The (021) surface of ZrGeSi (Cmcm) was studied in DFT-r2SCAN, where its γ_surf equals 1.3 J/m².
Within G₀W₀@r²SCAN (with r²SCAN's spin-orbit coupling added), BaLa₂O₄ (No. 227) is found to have a computed spin-orbit-corrected G0W0 minimum direct gap of 5.22 eV and a computed energy difference between the lowest direct and fundamental quasiparticle gaps (G₀W₀ including spin–orbit coupling) of 0.00 eV.
Within DFT-r2SCAN, Pd5Ge2 (C2/c) is found to have a magnetic moment of 0.0 μB per atom.
Within DFT-r2SCAN, the (501) surface plane of Al₂Mg₂O₅ (No. 46) (remark: perhaps lowered by a distortion) is found to have a γ_surf of 1.5 J/m².
The (010) surface plane of AgBO₂ (silver metaborate) (No. 9) was studied in the study of adsorption in HSE06 (starting from r²SCAN's structures), where its OH adsorption energy (HSE06) equals 1.78 eV.
Within DFT-r2SCAN, Hf₂₄LiSi₁₅ (No. 44) is found to have a crystal density of 10.88 g cm⁻³, an energy above the convex hull of competing phases of 43 meV per atom, an E_coh per atom of 6.37 eV/atom and a density of states at the Fermi energy of 0.61 per eV per atom.
The (211) surface of CsCl-type TlI (Pm-3m) was studied in r²SCAN+rVV10, where its γ_surf equals 0.3 J/m².
Within a hybrid's calculation of manganese's light (HSE06 ΔSCF on r²SCAN+U's structure, scaled to measurement), Cd₃Cl₈Li₂ (No. 12) is found to have a Mn²⁺ emission energy of 1.978 eV.
Li3Ni4Ge2 (P-3m1) was studied in DFT-r2SCAN, where its K0 equals 110 GPa.
Within DFT-r2SCAN, the (100) surface plane of Al₂Au₂Nd (No. 129) is found to have a WF of 4.2 eV.
Within DFT-r2SCAN, C₄N₃Ti₈ (No. 12) is found to have a formation enthalpy of -1.4 eV/atom.
Within DFT-r2SCAN, NSnZr₃ (No. 221) (remark: the magnetic order is undecided) is found to have a magnetic moment of 0.4 μB per atom.
Within DFT-r2SCAN, the (11-24) surface of PrPdSb (P63/mmc) is found to have a γ_surf of 1.0 J/m².
Within HSE06 with spin-orbit coupling, TaNb3Se2 (C2/m) is found to have a computed Eg of 0.0 eV.
In₃SeTe₂ (No. 139) was studied in r²SCAN+rVV10, where its rigidity modulus equals 16 GPa and its Young's modulus equals 44 GPa.
AlNi₁₆O₄₈Sn₁₅ (No. 146) was studied in r²SCAN+U, where its K0 equals 184 GPa.